Simulation summary

1. Mg6 S4 Sn1 Te3 in No. 71: GGA-PBEsol calculated energy band gap 0.00 eV
2. Al1 Bi4 Cd1 Sr2 in No. 119: GGA-PBE calculated energy band gap 0.00 eV
3. Hg6Si2O7 in C2/m, +1% biaxial strain in the (010) plane: HSE06@PBE calculated energy band gap 1.93 eV
4. Al1 Cu2 Ga1 O4 in No. 10: HSE06 hybrid DFT calculated energy band gap 2.79 eV; vs experimental value: CuAl0.5Ga0.5O2 (alloy, R-3m): band gap 2.84 eV (optical absorption)
5. Si4 Ta1 W1 Zr2 in No. 6: DFT-LDA calculated energy band gap 0.00 eV
6. niggliite (PtSn): LAK calculated energy band gap 0.00 eV; vs experimental value: band gap 0 eV (B8_1, a metal, no gap)
7. Ca1 Hg1 O1 S1 in No. 186, (0001) biaxial strain, ε$_∥$ = +1.6%, ε$_⊥$ = 0: mBJ calculated energy band gap 2.04 eV
8. HgTe in P3221, -2% biaxial strain in the (0001) plane: HSE06@PBE calculated energy band gap 1.01 eV; vs experimental value: unstrained HgTe (F-43m): band gap 0.0 eV (300 K)